Task: estimate the DFT (r2SCAN) result for NaCl-type indium monotelluride.
Answer: cell parameter a 6.228 Å, mass density 6.665 g/cm^3 and mean distance to the closest neighbouring atom 3.114 Å
In experiments on it, a = 6.16 Å (NaCl type, made at high pressure and temperature). In experiments on InTe (I4/mcm), the density is 6.29 g/cm³ (298 K).

Q: What does DFT-PBEsol give for tetragonal SnO2 (tin dioxide) (I-4, tetragonal)?
A: The cell parameter a is 10.01 Å, the unit cell dimension c is 5.712 Å, the mass density is 3.496 g/cm^3, the mean distance to the closest neighbouring atom is 1.948 Å and the mean interatomic distance between tin and its 4 nearest neighbouring atoms is 1.950 Å.
In experiments on SnO2 (P42/mnm), the density is 7 g/cm³ (288 to 298 K).

Task: estimate the DFT (r2SCAN) result for KScO2 (R3m).
Answer: cell parameter a 3.210 Å, unit cell dimension c 18.57 Å, mass density 3.489 g/cm^3 and mean distance to the closest neighbouring atom 2.285 Å
Experimentally, KScO2 (α-NaFeO2 type, R-3m) has a density of 3.46 g/cm³ (powder).

Q: What does DFT (r2SCAN) give for CaMgAsO4F (C2/c)?
A: The cell parameter a is 6.698 Å, the b-axis lattice constant is 8.944 Å, the unit cell dimension c is 7.066 Å, the mass density is 3.801 g/cm^3, the mean distance to the closest neighbouring atom is 1.815 Å and the lattice angle β of the conventional cell is 113.4 degrees.
Measurements on it find a = 6.691, b = 8.958, c = 7.577 Å (powder X-ray diffraction, on the paper's own axes) and a density of 3.77 g/cm³ (tilasite, measured specific gravity).

Task: estimate the DFT (r2SCAN) result for TaTiNb4Si4 (P4/m) (+1% biaxial strain in the (001) plane).
Answer: cell parameter a 6.753 Å, unit cell dimension c 3.474 Å, mass density 7.472 g/cm^3, mean distance to the closest neighbouring atom 2.538 Å, min. Si–1NN distance 2.429 Å and maximum distance from Si to its first-shell neighbors 2.690 Å

Q: What does DFT (r2SCAN) give for monoclinic TiHfGeSi3 (C2, monoclinic)?
A: The cell parameter a is 4.963 Å, the b-axis lattice constant is 8.533 Å, the unit cell dimension c is 5.035 Å, the mass density is 6.856 g/cm^3, the mean distance to the closest neighbouring atom is 2.601 Å and the mean interatomic distance between hafnium and its 10 nearest neighbouring atoms is 2.769 Å.

Task: estimate the DFT (r2SCAN) result for monoclinic AlB3As4 (Cm, monoclinic).
Answer: cell parameter a 11.79 Å, b-axis lattice constant 3.522 Å, unit cell dimension c 6.211 Å, mass density 4.691 g/cm^3, mean distance to the closest neighbouring atom 2.117 Å and lattice angle β of the conventional cell 99.54 degrees

Q: What does DFT (r2SCAN) give for La2PtCu (Amm2)?
A: The cell parameter a is 4.557 Å, the b-axis lattice constant is 4.019 Å, the unit cell dimension c is 11.04 Å, the mass density is 8.809 g/cm^3, the mean distance to the closest neighbouring atom is 2.955 Å and the min. Cu–1NN distance is 2.830 Å.

Task: estimate the DFT (r2SCAN) result for trigonal GaIn2Te3 (P-3m1, trigonal).
Answer: cell parameter a 4.321 Å, unit cell dimension c 10.64 Å, mass density 6.586 g/cm^3, mean distance to the closest neighbouring atom 3.047 Å, min. In–1NN distance 3.050 Å and maximum distance from In to its first-shell neighbors 3.107 Å

Q: What does DFT (r2SCAN) give for hexagonal CuAlS2 (copper aluminum disulfide) (P63/mmc, hexagonal) (+2.4% uniaxial strain parallel to [11-20])?
A: The cell parameter a is 3.542 Å, the unit cell dimension c is 13.62 Å, the mass density is 3.419 g/cm^3, the mean distance to the closest neighbouring atom is 2.198 Å, the min. S–1NN distance is 2.131 Å and the maximum distance from S to its first-shell neighbors is 2.131 Å.
In the lab, unstrained CuAlS2 (I-42d) shows a density of 3.45 g/cm³.

Q: What does DFT (r2SCAN) give for tetragonal CuAuSrSi2 (I-4m2, tetragonal)?
A: The cell parameter a is 4.283 Å, the unit cell dimension c is 10.12 Å, the mass density is 7.232 g/cm^3, the mean distance to the closest neighbouring atom is 2.622 Å, the min. Sr–1NN distance is 3.259 Å and the maximum distance from Sr to its first-shell neighbors is 3.315 Å.

Q: What does DFT (r2SCAN) give for monoclinic Ga2AlW6C3 (Cm, monoclinic) (remark: doubtful: the k-mesh, or the interpolation on it, may be too coarse)?
A: The cell parameter a is 5.089 Å, the b-axis lattice constant is 8.819 Å and the unit cell dimension c is 7.158 Å.

Task: estimate the hybrid DFT (HSE06) result for RbGaTe2 (I4/mcm).
Answer: cell parameter a 8.909 Å, unit cell dimension c 7.090 Å, mass density 4.844 g/cm^3, mean distance to the closest neighbouring atom 2.880 Å and mean interatomic distance between rubidium and its 10 nearest neighbouring atoms 3.748 Å

Task: estimate the DFT (r2SCAN) result for Au2ZnSnSeTe3 (Cm).
Answer: cell parameter a 8.740 Å, b-axis lattice constant 8.785 Å, unit cell dimension c 7.645 Å, mass density 7.159 g/cm^3, mean distance to the closest neighbouring atom 2.617 Å and lattice angle β of the conventional cell 124.7 degrees

Q: What does DFT (r2SCAN) give for hexagonal Ti6SeO5 (P-62m, hexagonal) ((10-10) biaxial strain, ε = +2%)?
A: The cell parameter a is 5.061 Å, the unit cell dimension c is 5.953 Å, the mass density is 5.524 g/cm^3, the mean distance to the closest neighbouring atom is 2.206 Å, the min. O–1NN distance is 2.167 Å and the maximum distance from O to its first-shell neighbors is 2.387 Å.

Q: What does DFT (r2SCAN) give for monoclinic copper germanium sulfide (Cc, monoclinic) ((010) biaxial strain, ε = +1.5%)?
A: The cell parameter a is 6.519 Å, the b-axis lattice constant is 11.09 Å, the unit cell dimension c is 6.540 Å, the mass density is 4.396 g/cm^3, the mean distance to the closest neighbouring atom is 2.258 Å and the min. S–1NN distance is 2.217 Å.
In experiments on Cu2GeS3 (Cc), a = 5.3 Å (on the paper's own axes). In experiments on unstrained Cu2GeS3 (Cc), the density is 4.36 g/cm³.

Task: estimate the DFT (r2SCAN) result for TiO2(B) (C2/m).
Answer: cell parameter a 12.19 Å, b-axis lattice constant 3.733 Å, unit cell dimension c 6.560 Å, mass density 3.717 g/cm^3, mean distance to the closest neighbouring atom 1.851 Å and lattice angle β of the conventional cell 107.0 degrees
Experimentally, it has a = 12.197, b = 3.754, c = 6.535 Å (on the paper's own axes) and a density of 3.73 g/cm³ (TiO2(B), monoclinic).

Q: What does r2SCAN+D3(BJ) give for trigonal Al4Ga4TeSe7 (P3m1, trigonal) (-1% uniaxial strain parallel to [11-20])?
A: The cell parameter a is 3.787 Å, the unit cell dimension c is 32.75 Å, the mass density is 4.383 g/cm^3, the mean distance to the closest neighbouring atom is 2.458 Å, the min. Ga–1NN distance is 2.418 Å and the maximum distance from Ga to its first-shell neighbors is 2.585 Å.

Task: estimate the DFT (r2SCAN) result for Cu4TiTe4 (I-42m) (at 8 GPa).
Answer: cell parameter a 5.728 Å, unit cell dimension c 11.73 Å, mass density 7.011 g/cm^3, mean distance to the closest neighbouring atom 2.503 Å, min. Cu–1NN distance 2.482 Å and maximum distance from Cu to its first-shell neighbors 2.754 Å

Task: estimate the DFT (r2SCAN) result for trigonal AlGaInN3 (P3m1, trigonal) ((11-20) biaxial strain, ε = -1%).
Answer: cell parameter a 3.244 Å, unit cell dimension c 8.001 Å, mass density 5.725 g/cm^3, mean distance to the closest neighbouring atom 1.929 Å, min. In–1NN distance 2.077 Å and maximum distance from In to its first-shell neighbors 2.170 Å

Task: estimate the DFT (r2SCAN) result for tetragonal Be4Na4AsP3 (I4mm, tetragonal) (at 9 gigapascals).
Answer: cell parameter a 5.177 Å, unit cell dimension c 12.70 Å, mass density 2.887 g/cm^3, mean distance to the closest neighbouring atom 2.394 Å, min. As–1NN distance 2.279 Å and maximum distance from As to its first-shell neighbors 2.279 Å

Q: What does r2SCAN+D3(BJ) give for trigonal SnNbS2Se2 (P-3m1, trigonal) ((0001) biaxial strain, ε = -1.2%)?
A: The cell parameter a is 3.540 Å, the unit cell dimension c is 12.20 Å, the mass density is 5.438 g/cm^3, the mean distance to the closest neighbouring atom is 2.573 Å, the min. Nb–1NN distance is 2.607 Å and the maximum distance from Nb to its first-shell neighbors is 2.607 Å.

Q: What does DFT (r2SCAN) give for perovskite potassium zinc fluoride?
A: The cell parameter a is 4.050 Å, the mass density is 4.036 g/cm^3, the mean distance to the closest neighbouring atom is 2.193 Å, the min. Zn–1NN distance is 2.025 Å and the maximum distance from Zn to its first-shell neighbors is 2.025 Å.
As measured, it has a = 4.055 Å (cubic perovskite, X-ray diffraction) and a density of 4.024 g/cm³ (cubic perovskite, 295 K, X-ray density).

Task: estimate the DFT (r2SCAN) result for tetragonal Sn2CaSb (P4/mmm, tetragonal).
Answer: cell parameter a 4.641 Å, unit cell dimension c 5.025 Å, mass density 6.126 g/cm^3 and mean distance to the closest neighbouring atom 3.281 Å